Calculated properties

r2SCAN+rVV10 run on antifluorite Li2Se finished: volume = 17.7 Å³ per atom [lab value: volume = 18.05 Å³/atom (diffraction)]
HSEsol run on Bi2O2Se (space group I4/mmm) finished: volume = 17.9 Å³ per atom [lab value: volume = 18.49 Å³/atom (diffraction)]
r2SCANh run on Sr24Ti7GeO40 (space group I-4m2) finished: volume = 15.0 Å³ per atom
SCAN run on lithium tantalum oxide LiTaO2 (space group P6_3/mmc) finished: volume = 9.4 Å³ per atom
r2SCAN run on TaO(AsO4) (space group Pnma) finished: volume = 15.8 Å³ per atom
r2SCAN run on scandium zirconium nitride Sc4ZrN4 (space group R-3m) finished: volume = 13.1 Å³ per atom
HSE06 run on minrecordite (CaZn(CO3)2) finished: volume = 10.8 Å³ per atom
r2SCAN run on ordered Hf0.25Zr0.75 (space group P6/mmm) finished: volume = 22.8 Å³ per atom
r2SCAN run on CaPd3Au2 (space group P6/mmm) finished: volume = 18.9 Å³ per atom
r2SCAN run on Mg-Os-Cu compound Mg2OsCu3 (space group R-3m) finished: volume = 14.5 Å³ per atom
r2SCAN+rVV10 run on Bi4SiSe7 (space group P-3m1) finished: volume = 27.6 Å³ per atom
r2SCAN run on strontium gallium silicide Sr3Ga2Si2 (space group Immm) finished: volume = 26.9 Å³ per atom